With r²SCAN, we obtain for a sheet of ordered Hf0.5Zr0.5Se2 (constrained to the HfZrS4 lattice) a calculated energy gap of 0.47 eV. Calculations on Hg2Cd2O3S [P4/mmm] with PBE+D3(BJ) yield a calculated energy gap of 0.00 eV. Calculations on MgMnTe2 [P3m1] (on the lattice of MgZnTe2) with LDA+U yield a calculated energy gap of 1.10 eV. With PBE, we obtain for tetragonal Mn3Ga (uniaxial strain ∥ [100]: +3%, transverse dimensions constant) a calculated energy gap of 0.00 eV. As measured, unstrained Mn3Ga (tetragonal DO22, I4/mmm) has a band gap of 0 eV (a metal, no gap). With HSE06, we obtain for LaYLuScO6 [R3] a calculated energy gap of 5.56 eV. With PBEsol, we obtain for In4PbTe3 [I4/mcm] a calculated energy gap of 0.00 eV. Calculations on Cu4OS [P-43m] (-2% uniaxial strain along [111]) with GW (G0W0 from LDA) yield a calculated energy gap of 1.73 eV. With PBE, we obtain for Mn2PtZn [P4/mmm] a calculated energy gap of 0.00 eV. Calculations on Hf3CN2 [P-3m1] (-2% [0001] uniaxial strain) with PBE yield a calculated energy gap of 0.00 eV. Calculations on In2GaAs3 [P3m1] with HSE06 yield a calculated energy gap of 0.43 eV. Calculations on Ba3N [P63/mcm] with PBE yield a calculated energy gap of 0.00 eV. Experimentally, it has a band gap of 0 eV (metallic, no gap). Calculations on LaLuAl2O6 [I-42m] (-2% [110] uniaxial strain) with r²SCAN0+D4 yield a calculated energy gap of 6.38 eV. Calculations on gamma-silicon nitride with PBEsol yield a calculated energy gap of 3.29 eV. Measurements on Si3N4 (Fd-3m) find a band gap of 5.05 eV. Calculations on tin disulfide [Fd-3m] with PBE yield a calculated energy gap of 1.18 eV. In experiments on SnS2 (hexagonal, P-3m1), the band gap is 2.3 eV. Calculations on MnZrO3 [R3c] with PBE yield a calculated energy gap of 1.97 eV. Calculations on WMo2S6 [Cm] (+1.5% uniaxial strain along [010]) with GW (G0W0 from PBE) yield a calculated energy gap of 1.15 eV. With HSE06@PBE, we obtain for CsTlPb2F6 [R3] a calculated energy gap of 4.52 eV. With PBE+D3(BJ), we obtain for SnZrSSe3 [Pm] a calculated energy gap of 0.00 eV. With HSE06@PBE, we obtain for Ga2PSb [Pmm2] a calculated energy gap of 0.85 eV. Calculations on Cs3Cl2Br [Immm] (-3.6% uniaxial strain along [100], other dimensions held) with PBEsol yield a calculated energy gap of 4.57 eV. With LAK, we obtain for SrAl2SnO6 [R32] a calculated energy gap of 1.41 eV. With PBEsol, we obtain for Sc2InGaO6 [P-6m2] a calculated energy gap of 2.38 eV. With r²SCAN, we obtain for BaPbPBr [Pmm2] (constrained to the BaPbPI lattice) a calculated energy gap of 0.29 eV. With HSE06@PBE, we obtain for germanium difluoride [P2_12_12_1] (+1% isotropic strain within the (100) plane) a calculated energy gap of 5.15 eV.